| crystal | symmetry | case | theory | remark | result | measured |
|---|---|---|---|---|---|---|
| La2CaTe3 | P-3m1 | sheared by +5.4% between the [0001] and [1-100] axes | HSE03 | - | electronic DOS in a window of about ±0.2 eV centered on the Fermi energy 0.343 states/eV per atom; elastic strain energy 12.95 meV/atom; shear component of the stress tensor 2.342 GPa | - |
| CO2 | I-4m2 | - | r2SCAN | without LO-TO splitting | highest phonon wavenumber at q = 0 (without LO–TO splitting) 1250 cm^-1 | CO2 (alpha-CO2 (cubic), Pa-3): highest zone-centre phonon 2344 cm⁻¹ (film, 65 K, infrared transmission spectroscopy) |
| HfVTi2N4 | Pmm2 | - | optB86b-vdW | - | atomic volume 9.8 Å³/atom | - |
| Sr5Te3SSe | Cm | - | r2SCAN | - | formation energy from the elements -2.17 eV atom⁻¹ | - |